First-principles data

An Er atom occupying a vanadium lattice site (Er_V) in scheelite-type LuVO4 (substituted fraction x = 1/8) was studied in r2SCAN (remark: doubtful), where its calculated width of the largest electronic gap close to EF equals 0.918 eV. When undoped LuVO4 (I41/amd) is measured, the band gap is 3.87 eV (luminescence excitation spectra).
Cu2ZnSiSe3Te (Cm, no. 8) was studied in HSE12s, where its calculated width of the largest electronic gap close to EF equals 1.512 eV and its calculated electronic gap between occupied and empty levels equals 1.512 eV.
Within HSE06, a S atom occupying an O lattice site (SO) (site 5 of 6) in Bi2Ti4O11 (P-1, no. 2) (substituted fraction x = 1/22) is found to have a calculated width of the largest electronic gap close to EF of 3.506 eV and a calculated electronic gap between occupied and empty levels of 3.506 eV. In experiments on undoped Bi2Ti4O11 (monoclinic, C2/c), the optical gap is 3.24 eV (powder, UV-Vis diffuse reflectance).
Within LC-ωPBE, a neutral S antisite on the Pt site (SPt) (site 2 of 2) in HfSnPt2S8 (P1, no. 1) (24-atom simulation cell) is found to have a calculated width of the largest electronic gap close to EF of 5.943 eV and a calculated electronic gap between occupied and empty levels of 5.943 eV.